Experimentally, SmFeO3 (Pnma) has a formation enthalpy of -1367 kJ/mol (compiled experimental thermochemistry). Within DFT (r2SCAN), orthoferrite SmFeO₃ is found to have an E_form of -2.78 eV/atom.
YInTe₃ (Cmc2₁, orthorhombic) was studied in r²SCAN+rVV10, where its shear modulus equals 12 GPa and its tensile modulus equals 31 GPa.
Within hybrid DFT (HSE06), Ba₃Sn₂ (P4₃2₁2, tetragonal) is found to have a computed smallest valence-to-conduction band separation at the same k-point of 0.92 eV and a computed band gap including spin-orbit coupling of 0.70 eV.
Within r²SCAN, Reuss's bound at 300 K, HfNi5 (F-43m) is found to have a Reuss bulk modulus K_R at 300 K (r2SCAN) of 194.7 GPa.